Al3 As1 Bi3 Ga1 in P3m1, no. 156, at the lattice parameters of GaAl<sub>3</sub>AsSb<sub>3</sub> by r²SCAN (remark: without LO-TO splitting) -> highest phonon wavenumber at q = 0 (without LO–TO splitting) 371 cm⁻¹
CuSc2InN in P4/mmm by MACE-MPA-0 (machine-learned potential) -> ΔE<sub>f</sub> -0.74 eV atom⁻¹
Al5 Cu1 Y1 in P4/mmm, no. 123 by r²SCAN -> ρ<sub>ph</sub>(300 K) in the ab plane 10.58 μΩ·cm, c-axis resistivity due to electron-phonon scattering at room temperature 20.43 μΩ·cm, e-ph coupling constant 0.292, electronic MFP λ<sub>e</sub> (T = 300 K) 13.14 nm
Fe1 Nb2 in P-3m1, no. 164, under an applied pressure of 2.5 GPa by HSE (remark: without LO-TO splitting) -> highest phonon wavenumber at q = 0 (without LO–TO splitting) 265 cm⁻¹
Ti2CoAl3 in P4/mmm by GGA-PBEsol -> ΔE<sub>f</sub> -0.48 eV atom⁻¹
ferroelectric orthorhombic ZrO<sub>2</sub> by SCAN+rVV10 (remark: doubtful: it includes the strain energy of another functional's geometry) -> energy difference ΔE with respect to the P21/c phase 11.46 meV/atom
Ag1 Na2 O4 P1 in I-42m, no. 121 by GGA-PBEsol -> conduction-band effective mass 0.46 mₑ
Ga5AlP2As4 in R3, +1.2% uniaxial strain along [1-100] by DD-r2SCANH -> theoretical VBM–CBM gap 1.66 eV
Sr2 Zn3 in P-3m1, no. 164 by GGA-PBEsol -> density of electronic states g(E) within roughly 0.2 eV on either side of the Fermi level 0.775 states/eV per atom, isotropic shear modulus μ (Hill approximation) 15.25 GPa, aggregate Young's modulus Y (VRH) 38.90 GPa, elastic constant C<sub>11</sub> 75.28 GPa, elastic constant C<sub>12</sub> 22.12 GPa, elastic constant C<sub>13</sub> 8.82 GPa
K2CaSnO4 in P2/m by r2SCAN+D3(BJ) -> ΔE<sub>f</sub> -2.21 eV atom⁻¹
Ir5 Tl1 in Cmmm, no. 65 by BLYP -> theoretical VBM–CBM gap 0.00 eV
Ag6 F8 Sr1 in R-3, no. 148, -1.5% [1-100] uniaxial strain by GGA-PBEsol (remark: without LO-TO splitting) -> highest phonon wavenumber at q = 0 (without LO–TO splitting) 355 cm⁻¹
Au2 Li1 Na1 Pb2 Te4 in P2, no. 3 by GGA-PBEsol -> theoretical VBM–CBM gap 0.52 eV
O4 Sc1 Ta1 in I4<sub>1</sub>md, no. 109, at the lattice parameters of GaTaO<sub>4</sub> by r2SCAN+D3(BJ) -> theoretical VBM–CBM gap 3.95 eV
Bi3 Nb4 Rh4 Sb1 in P-43m, no. 215 by GGA-PBEsol -> bulk modulus B 151 GPa
Al2 In2 P3 Sb1 in Pmm2, no. 25 by SCAN -> theoretical E<sub>g</sub> (direct) 0.665 eV
Ag2 Mg1 S4 Sn1 in P-42m, no. 111 by GGA-PBEsol -> ΔE<sub>f</sub> -0.53 eV atom⁻¹
Ca1 F5 Ti1 in C2/c, no. 15 by r2SCAN+rVV10 -> max. atomic spin moment m<sub>s</sub> 0.753 μ_B
Sc2 Te3 in R-3, no. 148 by LDA -> volume 28.1 A^3/atom; vs experiment: Sc2 Te3 (Fddd): volume 29.41 Å³/atom (298 K, diffraction)
Cs2Sr2PAs in P4mm by r²SCAN -> unit cell dimension a 5.425 Å, c lattice constant 8.229 Å, mass per unit volume 3.749 g cm⁻³, nearest-neighbor distance averaged over all atoms 3.256 Å
Al1 Na1 S1 Se2 in Cm, no. 8 by r²SCAN -> Al-site bond length averaged over the 8 nearest neighbours 2.994 Å
Mo1 Nb3 in Immm, no. 71 by HSE03 -> theoretical VBM–CBM gap 0.00 eV
Ag2 Ge1 Hg1 S4 in I-42m, no. 121, (001) plane strained biaxially by -1% by HSE -> unit cell dimension a 5.569 Å, c lattice constant 11.96 Å, mass per unit volume 5.526 g cm⁻³, nearest-neighbor distance averaged over all atoms 2.356 Å, shortest Ge nearest-neighbour distance 2.231 Å, distance from Ge to its farthest first-shell neighbor 2.231 Å; vs experiment: unstrained Ag2 Ge1 Hg1 S4 (orthorhombic): density 5.629 g/cm³ (calculated from X-ray cell)
Fe2 Ga2 La1 in I4/mmm, no. 139 by HSE (remark: doubtful: the result may have an error that comes from the set-up or the analysis; without LO-TO splitting) -> highest phonon wavenumber at q = 0 (without LO–TO splitting) 248 cm⁻¹